{"compound": "LiBe4Zn", "space_group": "F-43m", "method": "r2SCAN meta-GGA", "K_0 [GPa]": 95}
{"compound": "CsLiCd3O4", "space_group": "C2/m", "method": "r2SCAN meta-GGA", "volume per atom [Å3/atom]": 16.0}
{"compound": "V3Tc2F15", "space_group": "Cm", "method": "r2SCAN+U", "E_form [eV/atom]": -2.79}
{"compound": "lutetium fluoride (LuF3)", "space_group": "R-3", "method": "r2SCAN+D4", "mass density [g/cm³]": 5.54, "signed distance to the hull of all other phases (positive above) [meV per atom]": 241, "observed": "LuF3 (Pnma): density = 8.29 g/cm³ (293 K)"}
{"compound": "NiTa2Se4", "space_group": "P3m1", "method": "r2SCAN+rVV10", "volume per atom [Å3/atom]": 19.7}
{"compound": "LuAuO2", "space_group": "R-3m", "method": "HSE06 hybrid DFT", "computed lowest direct bandgap [eV]": 3.57, "mass density [g/cm³]": 10.62}
{"compound": "NaLu2TaO6", "space_group": "R3", "method": "G0W0 from r2SCAN (with r2SCAN's spin-orbit coupling added)", "computed spin-orbit-corrected G0W0 minimum direct gap [eV]": 6.77, "computed E_g,dir − E_g (G0W0+SOC) [eV]": 0.01}
{"compound": "pyrite-type nickel diselenide", "method": "DFT (PBE)", "magnetic moment [μ_B/atom]": 0.00}
{"compound": "magnesium hydroxide (Mg(OH)2)", "space_group": "Cm", "method": "vdW-DF-cx", "volume per atom [Å3/atom]": 7.8, "observed": "Mg(OH)2 (P-3m1): volume = 8.15 Å³/atom (diffraction)"}
{"compound": "lithium phosphide (Li3P)", "space_group": "R-3m", "method": "LAK", "mass density [g/cm³]": 1.56, "signed distance to the hull of all other phases (positive above) [meV per atom]": 104, "observed": "Li3P (hexagonal, P63/mmc): density = 1.43 g/cm³"}
{"compound": "Hf2Ni7", "space_group": "C2/m", "method": "DFT (PBE)", "volume per atom [Å3/atom]": 12.8}
{"compound": "Hf2SnO6", "space_group": "Pbcn", "method": "r2SCANh", "computed band gap E_g [eV]": 5.56}
{"compound": "ScVC2", "space_group": "R-3m", "method": "r2SCAN meta-GGA", "mass density [g/cm³]": 4.77, "signed distance to the hull of all other phases (positive above) [meV per atom]": 81, "cohesive energy of the solid [eV/atom]": 6.55, "Fermi-level density of states [per eV per atom]": 0.18}
{"compound": "Cs2BiIO6", "space_group": "Fm-3m", "method": "an optimally tuned hybrid with spin-orbit coupling", "computed band gap E_g [eV]": 2.46}
{"compound": "NaFe(CN2)2", "space_group": "Pnnm", "method": "r2SCAN meta-GGA", "magnetic moment [μ_B/atom]": 0.00}
{"compound": "chromium(II) oxide (CrO)", "space_group": "P42/mmc", "method": "PBE+U", "mass density [g/cm³]": 4.59}
{"compound": "Si6C8N3F15", "space_group": "P3", "method": "r2SCAN+rVV10", "volume per atom [Å3/atom]": 12.3}
{"compound": "Mn2Be3Ge", "space_group": "P63/mmc", "method": "r2SCAN meta-GGA", "E_form [eV/atom]": -0.13}
{"compound": "Li2BC", "space_group": "P3m1", "method": "r2SCAN meta-GGA", "E_form [eV/atom]": -0.32}
{"compound": "thorium silicate (ThSiO4)", "space_group": "I41/a", "method": "r2SCAN meta-GGA", "magnetic moment [μ_B/atom]": 0.00}
{"compound": "Zr2FeP2", "space_group": "P-3m1", "method": "r2SCAN+rVV10", "E_form [eV/atom]": -1.19}
{"compound": "potassium gallium hydride (KGaH4)", "space_group": "I41/amd", "method": "HSE06 hybrid DFT", "magnetic moment [μ_B/atom]": 0.00}
{"compound": "BaAl2Se2S2", "space_group": "C2", "method": "r2SCAN meta-GGA", "high-frequency dielectric constant ε_∞ (r2SCAN)": 4.38}
{"compound": "Ba2Y2Sc4O11", "space_group": "Amm2", "method": "DFT (PBE)", "volume per atom [Å3/atom]": 14.1}
{"compound": "MgNiSi", "space_group": "Cmcm", "method": "a learned potential, on a structure that the potential relaxed and DFT didn't", "equilibrium volume V_0 from ML force field relaxation only (no DFT relaxation) [Å3/atom]": 13.44, "energy of formation ΔE_f from a machine-learned interatomic potential at the geometry optimized with that potential rather than DFT [eV/atom]": -0.401, "MLP-predicted formation energy with respect to competing phases for a structure relaxed by the MLP only, without DFT [meV per atom]": 15}
{"compound": "La2Cr3Au9", "space_group": "P-4m2", "method": "DFT (PBE)", "largest atom-resolved magnetic moment [μ_B]": 3.49, "J_s [T]": 0.17, "spin polarization ratio at the Fermi energy (absolute value) [%]": 7, "energy of the lowest non-ferromagnetic order relative to the ferromagnetic state [meV per magnetic atom]": -243}
{"compound": "Zn(OH)2·3H2O", "space_group": "P1", "method": "r2SCAN+rVV10", "E_form [eV/atom]": -1.13}
{"compound": "NpAsTe", "space_group": "P4/nmm", "method": "DFT (PBE)", "largest atom-resolved magnetic moment [μ_B]": 3.50, "J_s [T]": 0.00, "spin polarization ratio at the Fermi energy (absolute value) [%]": 0.0, "energy of the lowest non-ferromagnetic order relative to the ferromagnetic state [meV per magnetic atom]": -3}
{"compound": "RbSc2O3F", "space_group": "P21/m", "method": "r2SCAN+rVV10", "E_form [eV/atom]": -3.48}
{"compound": "thallium(I) oxide (Tl2O)", "space_group": "P-3m1", "method": "vdW-DF-cx", "computed E_g (freestanding monolayer) [eV]": 0.92}
{"compound": "Li3FeO4", "space_group": "I-42m", "method": "r2SCAN+U", "volume per atom [Å3/atom]": 10.4}
{"compound": "MnNbO4", "space_group": "P-1", "method": "r2SCAN meta-GGA", "magnetic moment [μ_B/atom]": 0.00}